Computed values

[rev-vdW-DF2] mercury(I) fluoride (HgF) (I4/mmm, No. 139): lattice constant a = 3.727 angstrom, c lattice constant = 10.964 angstrom [measured: a = 3.66, c = 10.9 Å (calomel type (D3_1))]
[OFR2] cadmoselite (cadmium(II) selenide): lattice constant a = 4.302 angstrom, c lattice constant = 7.018 angstrom [measured: a = 4.299, c = 7.01 Å (hexagonal)]
[revTPSS] half-Heusler LaPdBi: lattice constant a = 6.868 angstrom [measured: a = 6.82 Å]
[r²SCAN+rVV10] NaCl-type rubidium iodide: lattice constant a = 7.303 angstrom [measured: a = 7.33 Å (rock salt, 298 K)]
[revPBE] delafossite AgInO2 (R-3m): lattice constant a = 3.367 angstrom, c lattice constant = 19.230 angstrom [measured: a = 3.277, c = 18.887 Å (3-layer polytype, powder XRD)]
[r²SCAN+rVV10] monoclinic double perovskite Sr2YbNbO6: lattice constant a = 5.772 angstrom, b lattice parameter = 5.814 angstrom, c lattice constant = 9.983 angstrom, β angle = 125.11 degrees [measured: a = 5.79, b = 5.817 Å (295 K, neutron powder diffraction, on the paper's own axes)]
[revPBE] C15 CsBi2: lattice constant a = 9.973 angstrom [measured: a = 9.746 Å (C15)]
[r²SCAN+D3] Na2Ti3O7 (P21/m): lattice constant a = 8.493 angstrom, b lattice parameter = 3.777 angstrom, c lattice constant = 9.093 angstrom, β angle = 101.81 degrees
[GGA-PBEsol] witherite (barium carbonate) (Pnma, No. 62): lattice constant a = 6.363 angstrom, b lattice parameter = 5.286 angstrom, c lattice constant = 8.865 angstrom [measured: a = 5.31 Å (oP20, on the paper's own axes)]
[rev-vdW-DF2] CsCl-type ScPd: lattice constant a = 3.286 angstrom [measured: a = 3.283 Å (CsCl type)]
[PBE+D3] rock-salt zirconium mononitride (Fm-3m, No. 225): lattice constant a = 4.559 angstrom [measured: a = 4.61 Å (rock salt)]
[BLYP] BaEu2ZnO5 (Pnma, No. 62): lattice constant a = 12.780 angstrom, b lattice parameter = 5.894 angstrom, c lattice constant = 7.396 angstrom [measured: a = 12.536, b = 5.791, c = 7.179 Å (powder X-ray Rietveld refinement, on the paper's own axes)]
[PBE0] γ-tungsten oxide (W18O49): lattice constant a = 14.026 angstrom, b lattice parameter = 3.769 angstrom, c lattice constant = 17.687 angstrom, β angle = 110.58 degrees [measured: a = 18.318, b = 3.783, c = 14.028 Å (diffraction structure refinement, on the paper's own axes)]
[r²SCAN0] half-Heusler HoNiSb: lattice constant a = 6.259 angstrom [measured: a = 6.29 Å (diffraction)]
[vdW-DF-cx] AlB2-type NbB2 (P6/mmm): lattice constant a = 3.105 angstrom, c lattice constant = 3.306 angstrom [measured: a = 3.086, c = 3.306 Å (AlB2 type, X-ray diffraction)]
[MS2] cubanite (CuFe2S3) (Pnma, No. 62): lattice constant a = 6.221 angstrom, b lattice parameter = 10.974 angstrom, c lattice constant = 6.406 angstrom [measured: a = 6.22, b = 11.1, c = 6.46 Å (diffraction, on the paper's own axes)]
[r²SCAN0] K2CuGa3Se6 (C2/c, No. 15): lattice constant a = 11.020 angstrom, b lattice parameter = 11.056 angstrom, c lattice constant = 20.769 angstrom, β angle = 97.69 degrees
[vdW-DF3-opt2] Ruddlesden–Popper Sr3Ti2O7 (I4/mmm): lattice constant a = 3.899 angstrom, c lattice constant = 20.326 angstrom [measured: a = 3.899, c = 20.31 Å (X-ray and neutron powder diffraction)]
[RPBE] BGSe (BaGa4Se7) (Pc, No. 7): lattice constant a = 7.884 angstrom, b lattice parameter = 6.822 angstrom, c lattice constant = 15.413 angstrom, β angle = 120.74 degrees [measured: a = 7.625, b = 6.511, c = 14.702 Å (X-ray diffraction, on the paper's own axes)]
[rev-vdW-DF2] Li2MoO3(TeO3) (P21/c, No. 14): lattice constant a = 5.371 angstrom, b lattice parameter = 13.115 angstrom, c lattice constant = 8.446 angstrom, β angle = 124.91 degrees
[GGA-PBE] LiCu3TiS4 (P-43m, No. 215): lattice constant a = 5.514 angstrom [measured: a = 5.506 Å (single crystal, 293 K, single-crystal X-ray diffraction)]
[r²SCAN+D3] gadolinium dicarbide (GdC2) (I4/mmm, No. 139): lattice constant a = 3.703 angstrom, c lattice constant = 6.249 angstrom [measured: a = 3.72, c = 6.27 Å (CaC2 type)]
[MS2] Y5Sn3 (P63/mcm): lattice constant a = 9.048 angstrom, c lattice constant = 6.645 angstrom [measured: a = 8.902, c = 6.536 Å (hexagonal, hP16)]
[HSE06+D3] BaHo2ZnO5 (Pnma, No. 62): lattice constant a = 12.147 angstrom, b lattice parameter = 5.626 angstrom, c lattice constant = 6.959 angstrom [measured: a = 7.071, b = 12.342, c = 5.712 Å (orthorhombic green phase (BaY2CuO5 type), (Pbnm setting, x-ray powder Rietveld refinement, on the paper's own axes)]
[optB88-vdW] lanthanum hexaboride (LaB6) (Pm-3m, No. 221): lattice constant a = 4.155 angstrom [measured: a = 4.154 Å (CaB6 type)]
[r²SCAN+D3] rock-salt YbSe (Fm-3m): lattice constant a = 5.779 angstrom [measured: a = 5.934 Å]
[HSE06+D3] tetragonal PbTiO3 (P4mm): lattice constant a = 3.853 angstrom, c lattice constant = 4.137 angstrom [measured: a = 3.904, c = 4.157 Å (295 K, experimental ambient value quoted from Joseph et al.)]
[B3LYP] rhombohedral elemental antimony (R-3m, No. 166) (remark: it relaxed far from the starting structure): lattice constant a = 4.190 angstrom, c lattice constant = 29.729 angstrom [measured: a = 4.3, c = 11.252 Å (A7, alpha-arsenic type)]
[r2SCAN meta-GGA] lanthanum orthovanadate (LaVO4) (P21/c, No. 14): lattice constant a = 6.724 angstrom, b lattice parameter = 7.290 angstrom, c lattice constant = 8.400 angstrom, β angle = 125.73 degrees [measured: b = 7.283 Å (powder XRD at ambient pressure, on the paper's own axes)]
[PBE0] LaAu (Pnma, No. 62): lattice constant a = 7.708 angstrom, b lattice parameter = 4.959 angstrom, c lattice constant = 5.837 angstrom [measured: a = 7.605 Å (single crystal, 295 K, single-crystal X-ray diffraction, on the paper's own axes)]
[MS2] ErPt3 (Pm-3m, No. 221): lattice constant a = 4.028 angstrom [measured: a = 4.05 Å (ordered Cu3Au type)]
[GGA-PBE] BaAl4Se7 (Pc, No. 7): lattice constant a = 7.739 angstrom, b lattice parameter = 6.632 angstrom, c lattice constant = 15.001 angstrom, β angle = 120.91 degrees